{"compound": "CuCo3", "space_group": "R-3m", "method": "PW91", "density of states within about 0.2 eV of the Fermi energy [states/eV per atom]": 1.015, "average Fermi velocity [10⁵ m/s]": 3.010, "degree of spin polarisation around EF [%]": -67.87, "highest spin moment of any atom [Bohr magnetons]": 1.710}
{"compound": "V2Nb4C3", "space_group": "P-3m1", "method": "PET-OMat-S (machine-learned potential)", "incompressibility [GPa]": 208}
{"compound": "Ga2InAsSb2", "space_group": "P3m1", "method": "PBEsol+D3(BJ)", "density of states within about 0.2 eV of the Fermi energy [states/eV per atom]": 0.079}
{"compound": "Bi2Te2Se", "system": "sheet, +2% biaxial strain in its plane", "method": "WC", "remark": "doubtful", "CBM depth below vacuum [eV]": 5.6}
{"compound": "Li5ScN2Te", "space_group": "P4/mmm", "method": "PET-OMat-S (machine-learned potential)", "incompressibility [GPa]": 50}
{"compound": "HgBiO2", "space_group": "P6_3/mmc", "system": "at 1.5 GPa", "method": "BLYP", "density of states within about 0.2 eV of the Fermi energy [states/eV per atom]": 0.484}
{"compound": "AuC6", "space_group": "P6/mmm", "method": "LDA+SOC", "density of states within about 0.2 eV of the Fermi energy [states/eV per atom]": 0.207}
{"compound": "La2RuAlO6", "space_group": "I4/m", "system": "+2.4% [001] uniaxial strain, lateral dimensions fixed", "method": "DFT (PBE)", "avg. NN distance rNN [Å]": 2.057, "minimum distance from La to its nearest neighbors [Å]": 2.521, "d_max from La to its first coordination shell [Å]": 2.745}
{"compound": "orthorhombic SiSe2", "system": "(001) plane strained biaxially by -1.5%", "observed": "unstrained SiSe2 (Ibam): volume = 28.25 Å³/atom (diffraction)", "method": "rev-vdW-DF2", "mean atomic volume [A^3/atom]": 27}
{"compound": "InCu7O4", "space_group": "P2/m", "system": "-1.5% uniaxial strain parallel to [001]", "method": "SevenNet-0+D3(BJ) (machine-learned potential)", "remark": "doubtful: it relaxed to a cell whose proportions differ from the given one's by over 8%", "mean atomic volume [A^3/atom]": 13}
{"compound": "B2 HfCo", "space_group": "Pm-3m", "observed": "volume = 15.84 Å³/atom (diffraction)", "method": "DFT (PBE)", "mean atomic volume [A^3/atom]": 16}
{"compound": "Ge3C", "space_group": "P3m1", "system": "+2.25% shear strain between [11-20] and [1-100]", "method": "DFT (PBE)", "avg. NN distance rNN [Å]": 2.164, "minimum distance from C to its nearest neighbors [Å]": 2.007, "d_max from C to its first coordination shell [Å]": 2.216}